First-principles data

As measured, SbSeI (Pnma) has a formation enthalpy of -0.322 eV/atom (vapour pressure measurement).
Task: estimate the HSE result for SbSeI (space group Pnma).
Answer: ΔHf -0.34 eV/atom

Measurements on MgS (Fm-3m) find a = 5.2 Å (cubic, 298 K).
Task: estimate the RPBE result for B1 magnesium monosulfide.
Answer: lattice constant a 5.281 Å

In experiments on CuInO2 (R-3m), a = 3.292, c = 17.388 Å (delafossite).
Q: What does rVV10 give for delafossite copper indium oxide?
A: The lattice constant a is 3.366 Å and the unit-cell parameter c is 17.561 Å.

When Mg2Cu (Fddd) is measured, the volume is 18.22 Å³/atom (diffraction).
Q: What does vdW-DF-cx give for intermetallic Mg₂Cu (space group Fddd)?
A: The volume is 17.9 Å³/atom.

Task: estimate the r2SCAN+D3 result for Magnéli phase tetratitanium heptaoxide.
Answer: site-resolved spin magnetic moment of Ti 0.36 Bohr magnetons

As measured, LaScO3 (Pnma) has a = 5.794, b = 8.095, c = 5.678 Å (295 K, on the paper's own axes).
Q: What does r²SCAN give for orthorhombic lanthanum scandium oxide (space group Pnma)?
A: The lattice constant a is 5.794 Å and the lattice parameter b is 8.098 Å.

As measured, CdGeAs2 (I-42d) has a band gap of 0.53 eV (chalcopyrite, 298 K).
Q: What does RPBE give for chalcopyrite cadmium germanium diarsenide?
A: The calculated bandgap energy is 0.00 eV.

Q: What does vdW-DF3-opt2 give for B2 YIr (space group Pm-3m)?
A: The site-resolved spin magnetic moment of Ir is 0.00 Bohr magnetons.